DFT results

Q: What does GGA-PBEsol give for ordered Si₂.₅Ge₀.₅SnC (Cm)?
A: The theoretical VBM–CBM gap is 0.15 eV.

Task: estimate the HISS result for the (101) facet of PdNiSn₄ (P4/mmm) (11.0-Å-thick slab).
Answer: theoretical VBM–CBM gap 0.00 eV

Q: What does vdW-DF-cx give for ordered Al₀.₅Ga₀.₅In₃N₃As (Cm)?
A: The theoretical VBM–CBM gap is 0.00 eV.

Task: estimate the HSE03 result for a 2D form of ZrGeSSe₃ (Cmc2₁) (1 monolayer).
Answer: theoretical VBM–CBM gap 1.56 eV

Q: What does r²SCAN+rVV10 give for Hf₂TiS₅Se (Cm)?
A: The theoretical VBM–CBM gap is 0.66 eV.

Q: What does HSE give for the (110) facet of MgZrZn₂ (P4/mmm) (8.7-Å-thick slab)?
A: The theoretical VBM–CBM gap is 0.00 eV.

Task: estimate the r²SCAN result for HfTiSe4 (Pc).
Answer: theoretical VBM–CBM gap 0.48 eV

Q: What does PBEsol+D3(BJ) give for Ge₄P₇N (R3)?
A: The theoretical VBM–CBM gap is 0.00 eV.

Q: What does BEEF-vdW give for LaNi₂PN (Cmcm)?
A: The theoretical VBM–CBM gap is 0.00 eV.

Task: estimate the r²SCAN+D3(BJ)-ATM result for the (111) facet of Nb₂Ru₆B (Fm3̄m) (13.6-Å-thick slab).
Answer: theoretical VBM–CBM gap 0.00 eV

Q: What does HSE give for a thin film exposing the (010) face of CsRbTlBi (≈9-Å-thick layer with the outermost Rb substituted by Na, indices in the ordered crystal's lattice basis)?
A: The theoretical VBM–CBM gap is 0.32 eV.

Q: What does r²SCAN give for a (111) film of CeO2 (about 9 Å thick, with S for the outermost O)?
A: The theoretical VBM–CBM gap is 1.25 eV.

Q: What does HISS give for the (100) facet of BiSb₃Te₆ (Imm2) (6.5-Å-thick slab)?
A: The theoretical VBM–CBM gap is 0.00 eV.
Experimentally, bulk BiSb3Te6 (alloy, R-3m) has a band gap of 0.17 eV (FTIR absorption edge).

Task: estimate the HISS result for the (100) facet of In₃Sn (I4/mmm) (9.4-Å-thick slab).
Answer: theoretical VBM–CBM gap 0.00 eV

Q: What does GGA-PBEsol give for W2S5O (C2/m)?
A: The theoretical VBM–CBM gap is 0.00 eV.

Q: What does HSE give for BaCaAsP (P3m1)?
A: The theoretical VBM–CBM gap is 0.73 eV.

Q: What does mTASK give for a (010) film of Pt5In (about 12 Å thick, with Ag for the outermost Pt)?
A: The theoretical VBM–CBM gap is 0.00 eV.

Task: estimate the HSE result for Sr₂NH (P3̄m1).
Answer: theoretical VBM–CBM gap 2.63 eV

Task: estimate the HSE result for ordered Ga₀.₇₅Al₀.₂₅Sb₀.₅As₀.₅ (Amm2).
Answer: theoretical VBM–CBM gap 0.62 eV

Task: estimate the HSE12 result for a sheet of Hf2SnSe6 (P-31m) (1 layer).
Answer: theoretical VBM–CBM gap 1.11 eV

Task: estimate the r²SCAN result for the (0001) facet of Rh₂In₃ (P3̄m1) (5.5-Å-thick slab).
Answer: theoretical VBM–CBM gap 0.00 eV

Task: estimate the HISS result for BaSr3S4 (P4/mmm).
Answer: theoretical VBM–CBM gap 3.69 eV

Q: What does r²SCAN give for a thin film exposing the (110) face of NbPt₄Pd₂ (≈11-Å-thick layer with the outermost Pd substituted by Zn, indices in the ordered crystal's lattice basis)?
A: The theoretical VBM–CBM gap is 0.00 eV.

Q: What does HSE give for the (101̄0) facet of Sc₃RuCo₂Sn₃ (P6̄2m) (12.8-Å-thick slab)?
A: The theoretical VBM–CBM gap is 0.00 eV.

Task: estimate the r²SCAN result for the (100) facet of TiAgAl₂ (I4̄m2) (7.8-Å-thick slab).
Answer: theoretical VBM–CBM gap 0.00 eV

Task: estimate the HSE result for GeS₂ (Fdd2) (remark: doubtful: it relaxed to a cell whose proportions differ from the given one's by over 8%).
Answer: theoretical VBM–CBM gap 3.54 eV
Experiment gives GeS2 (phase not stated) a band gap of 3.4 eV.

Task: estimate the PBEsol+SOC result for Sn₃C₅ (P4̄3m).
Answer: theoretical VBM–CBM gap 0.00 eV

Q: What does HISS give for the (010) facet of SrYCuS₃ (P2₁/m) (3.9-Å-thick slab)?
A: The theoretical VBM–CBM gap is 3.36 eV.

Task: estimate the r²SCAN result for the (100) facet of TaNb₆Mo₂ (C2/m) (19.5-Å-thick slab).
Answer: theoretical VBM–CBM gap 0.00 eV

Q: What does HSE give for the (112̄0) facet of ZrFeSb (P6₃mc) (4.3-Å-thick slab)?
A: The theoretical VBM–CBM gap is 0.00 eV.

Task: estimate the AM05 result for Ba₂ScO₄ (I4/mmm).
Answer: theoretical VBM–CBM gap 0.00 eV

Q: What does HSE give for the (110) facet of MoGeO₄ (I4₁md) (4.5-Å-thick slab)?
A: The theoretical VBM–CBM gap is 3.20 eV.